Calculated properties

Within GGA-PBEsol, TiV2RuO6 (R3) (+0.5% biaxial strain in the (0001) plane) is found to have a net magnetic moment of 0.4 μB per atom.
Within GGA-PBEsol, MnTe (Cmcm) (+3% biaxial strain in the (001) plane) is found to have a net magnetic moment of 0.0 μB per atom.
WNbCo6 (No. 187) was studied in GGA-PBE, where its net magnetic moment equals 0.2 μB per atom.
Within TPSS, L12 Ni3Fe (No. 221) is found to have a net magnetic moment of 1.2 μB per atom. When it is measured, the saturation moment per atom is 1.2 μB (Cu3Au type, ordered, approximate).
MnO2 (No. 141) was studied in LDA (remark: not the ground state), where its net magnetic moment equals 1.0 μB per atom.
Within GGA-PBEsol, Li2MnF6 (No. 136) (ε_biax = -2.4% in the (001) plane) is found to have a net magnetic moment of 0.3 μB per atom.
Within GGA-PBEsol, CoPtNi (No. 107) is found to have a net magnetic moment of 1.0 μB per atom.
TaMn6Al3As3 (No. 187) (-3.6% (0001) biaxial strain, out-of-plane dimension fixed) was studied in GGA-PBEsol, where its net magnetic moment equals 0.7 μB per atom.
Mn3Au3O8 (R32) was studied in GGA-PBE, where its net magnetic moment equals 0.8 μB per atom.
Within TPSS, Ru2Co (No. 15) (in the unit cell of Ru2Rh) is found to have a net magnetic moment of 0.4 μB per atom.
EuAgNiP2 (I-4m2) was studied in GGA-PBEsol, where its net magnetic moment equals 1.3 μB per atom.
TiVO4 (No. 65) (-3% [001] uniaxial strain) was studied in GGA-PBE, where its net magnetic moment equals 0.2 μB per atom.
Within GGA-PBEsol, Li2VNbSe6 (No. 83) (in the unit cell of Li2TaNbSe6) is found to have a net magnetic moment of 0.0 μB per atom.
Co3NiFe4 (No. 229) (-4.5% [001] uniaxial strain) was studied in r²SCAN, where its net magnetic moment equals 2.3 μB per atom.
CaFe2S4 (No. 141) was studied in GGA-PBEsol, where its net magnetic moment equals 0.0 μB per atom.
Within r²SCAN, cubic perovskite SrFeO3 (No. 221) is found to have a net magnetic moment of 0.8 μB per atom. As measured, SrFeO3 (Pm-3m) has a saturation moment per atom of 0.7 μB (in a saturating field, 4 K, pulsed-field magnetization along [111]).